Task: estimate the r2SCAN result for Sn3N4 [P31c].
Answer: calculated band gap 0.70 eV
Measurements on Sn3N4 (γ, spinel, Fd-3m) find a band gap of 1.55 eV.

Task: estimate the PBE result for a free-standing 2D crystal of Se$_{4}$SnZr (+2.4% in-plane uniaxial strain perpendicular to the shortest lattice vector).
Answer: cell parameter a 3.762 angstrom, unit-cell parameter b 6.938 angstrom, average distance from each atom to its closest neighbor 2.713 angstrom, z$_{max}$ − z$_{min}$ of the atomic positions 3.182 angstrom, minimum first-shell distance around Sn 2.725 angstrom and longest Sn bond length in the first coordination shell 2.847 angstrom

Q: What does PBE give for MgO$_{2}$Zn [Pmn2$_{1}$] (+2% equibiaxial strain in (001))?
A: The hole effective mass (harmonic mean over directions) is 0.878 m_0, the E$_{strained}$ − E$_{unstrained}$ is 5.035 meV atom⁻¹ and the average of the two in-plane principal stresses (tension taken as positive) is 2.961 GPa.

Q: What does LDA give for Ag$_{3}$AsS$_{3}$ [R3c]?
A: The atomic volume is 19.3 Å³ per atom.
Experiment gives Ag3AsS3 (R3c) a volume of 20.83 Å³/atom (35 K, diffraction).